Calculated properties

compound & space group & case & experiment & functional & volume [Å³/atom] \\
\hline
Si$_{2}$CGe & R3m & - & - & PBEsol & 15 \\
CaSnZr$_{2}$O$_{6}$ & P4/mmm & - & - & PBE & 14 \\
Bi$_{4}$GaAlSb$_{6}$ & Pm & - & - & PET-OMat-S (machine-learned potential) & 33 \\
Ag$_{2}$YInSe$_{4}$ & I-4 & - & - & LDA & 27 \\
ordered Ta$_{0.5}$Nb$_{0.5}$P & C2 & - & - & PET-OMAD-S (machine-learned potential) & 16 \\
CSi3 & P3m1 & - & - & MACE-MPA-0 (machine-learned potential) & 15 \\
AlHf$_{2}$NbO$_{8}$ & Cmm2 & - & - & PET-OMat-S (machine-learned potential) & 12 \\
MgZnSc$_{4}$Se$_{8}$ & F-43m & - & - & PBEsol & 24 \\
CaMn$_{2}$P$_{2}$ & P-3m1 & FM spin arrangement & - & PBEsol & 16 \\
AgCu$_{7}$O$_{4}$ & P2/m & ε$_{biax}$ = +1.5% in the (010) plane & - & PET-OMAD-S (machine-learned potential) & 13 \\
quartz (silicon(IV) oxide) & P3$_{2}$21 & - & volume 12.56 Å³/atom (298 K, diffraction) & BLYP & 14 \\
NiCr2O4 & Fd-3m & +4.5% biaxial strain in the (001) plane & unstrained NiCr2O4 (Fd-3m): volume 10.24 Å³/atom (302 K, diffraction) & PBEsol & 10 \\
ScYAlN$_{3}$ & P3m1 & - & - & PET-OMAD-S (machine-learned potential) & 14 \\
Pb$_{2}$TiZrO$_{6}$ & I4mm & - & - & PBEsol & 13 \\
Li$_{2}$AuP & P6$_{3}$/mmc & - & - & MACE-MPA-0 (machine-learned potential) & 16 \\
Mg2SrSn2S5 & I4/mmm & - & - & PBE & 23 \\
NaCl-type lanthanum mononitride & - & - & volume 18.30 Å³/atom (diffraction) & PET-OMAD-S (machine-learned potential) & 18 \\
PbSi$_{2}$ & P3m1 & - & - & r2SCAN & 26 \\
CuNiSn$_{2}$ & P-3m1 & - & - & SevenNet-0 (machine-learned potential) & 18 \\
Ti$_{7}$Nb$_{2}$ & P-6m2 & - & - & PET-MAD-S 1.6 (machine-learned potential) & 17 \\
Ga3P2As & P3m1 & - & - & PET-OMAD-S (machine-learned potential) & 21 \\
MgGeN2 & P3m1 & - & - & PET-MAD-S 1.6 (machine-learned potential) & 12 \\
AuTlI$_{4}$ & P2$_{1}$/c & ε$_{biax}$ = +1% in the (001) plane & - & rev-vdW-DF2 & 40 \\
ordered Al$_{0.75}$Ga$_{0.25}$Bi & P-43m & - & - & PBE & 33 \\
ZnSiO$_{3}$ (zinc metasilicate) & R32 & -3% strain applied along the [0001] axis & unstrained ZnSiO3 (C2/c): volume 11.05 Å³/atom (diffraction) & rigid-ion Morse (force field) & 9 \\
Ru4GeSi3 & R3 & - & - & PBEsol & 13 \\
Nb$_{3}$B$_{4}$ & Immm & ε$_{biax}$ = -3% in the (001) plane & unstrained Nb3B4 (Immm): volume 10.97 Å³/atom (diffraction) & PBE & 10 \\
Zn2LaTaN4 & I-4m2 & at 6 GPa & - & PET-OMat-S (machine-learned potential) & 13 \\
BaCdAs2O7 & P-1 & - & - & CHGNet 0.3.0 (machine-learned potential) & 16 \\
LiZnP & F-43m & +1.5% uniaxial strain along [110] & unstrained LiZnP (F-43m): volume 16.08 Å³/atom (diffraction) & SCAN & 16 \\
ScHO$_{2}$ & Cmc2$_{1}$ & P = 4 GPa & - & r²SCAN+D3(BJ) & 10 \\
TlPbI$_{2}$Br & P4/mmm & P = 6 GPa & - & PBEsol & 37 \\